First-principles data

Cd6GeO8 (Fm-3m, no. 225); r²SCAN; cell volume per atom 13 Å^3/atom
In2Pd2Sc (P-3m1, no. 164); r²SCAN; cell volume per atom 20 Å^3/atom
Ba4Cu2O7 (P2_1/c, no. 14); r²SCAN+U; cell volume per atom 16 Å^3/atom
InSn4Te5 (I4/m, no. 87); r²SCAN; cell volume per atom 32 Å^3/atom
lanthanum zirconate (C2/m, no. 12); r²SCAN; cell volume per atom 18 Å^3/atom [measured: La2Zr2O7 (Fd-3m): volume 14.26 Å³/atom (diffraction)]
Ru2Tb5Te2 (Cmce, no. 64); r²SCAN; cell volume per atom 26 Å^3/atom
CuGa3P2Se2 (P-4m2, no. 115); r²SCAN+rVV10; cell volume per atom 21 Å^3/atom
TeY2 (I4/mmm, no. 139); r²SCAN+rVV10; cell volume per atom 27 Å^3/atom
La6N5 (C2/m); r²SCAN+rVV10; cell volume per atom 20 Å^3/atom
Ca2Ga3Zn (P-6m2, no. 187); r²SCAN; cell volume per atom 22 Å^3/atom
Al2NY6 (Fm-3m, no. 225); r²SCAN; cell volume per atom 25 Å^3/atom
Bi10Se3 (R-3m); r²SCAN+rVV10; cell volume per atom 33 Å^3/atom
Bi2S2Se (R-3m, no. 166); HSE06+D3; cell volume per atom 26 Å^3/atom
AgIn2Y (I4/mmm, no. 139); r²SCAN; cell volume per atom 23 Å^3/atom
CGaV2 MAX phase; r²SCAN; cell volume per atom 12 Å^3/atom
CuGaI4 (P-42c, no. 112); r²SCAN+rVV10; cell volume per atom 35 Å^3/atom [measured: CuGaI4 (I-4): volume 35.91 Å³/atom (diffraction)]
AlZn3Zr2 (R-3m, no. 166); r²SCAN; cell volume per atom 17 Å^3/atom
Al2Te6Zn3 (R3, no. 146); r²SCAN+rVV10; cell volume per atom 30 Å^3/atom
Ca2Na5 (I4/mmm, no. 139); r²SCAN; cell volume per atom 39 Å^3/atom
La4OPb2 (I4/mmm, no. 139); r²SCAN; cell volume per atom 31 Å^3/atom
GdNiSi3 (Cmmm); r²SCAN+rVV10; cell volume per atom 16 Å^3/atom
Ca4Se3 (R-3m); r²SCAN+rVV10; cell volume per atom 29 Å^3/atom
CuAlBr4 (P-42c); r²SCAN+rVV10; cell volume per atom 28 Å^3/atom [measured: volume 29.04 Å³/atom (293 K, diffraction)]
L10 iron palladium; r²SCAN; cell volume per atom 14 Å^3/atom
IrNaO6Sr3 (R-3c, no. 167); r²SCAN; cell volume per atom 14 Å^3/atom [measured: volume 14.08 Å³/atom (diffraction)]
Sc5CO5 (C2/m); r²SCAN; cell volume per atom 12 Å^3/atom
dithallium tritelluride (C2/c, no. 15); HSE06; cell volume per atom 35 Å^3/atom [measured: Tl2Te3 (Cc): volume 32.91 Å³/atom (diffraction)]
cubic antiperovskite lithium oxybromide; r²SCAN; cell volume per atom 12 Å^3/atom [measured: volume 13.35 Å³/atom (diffraction)]
Ag3SbTe3 (R-3); r²SCAN+rVV10; cell volume per atom 27 Å^3/atom
CuGaLi2 (F-43m, no. 216); r²SCAN; cell volume per atom 13 Å^3/atom
AgAsIn2S2 (Cc, no. 9); r²SCAN; cell volume per atom 26 Å^3/atom
Ge2Hf2Nb (P4/mbm, no. 127); r²SCAN; cell volume per atom 18 Å^3/atom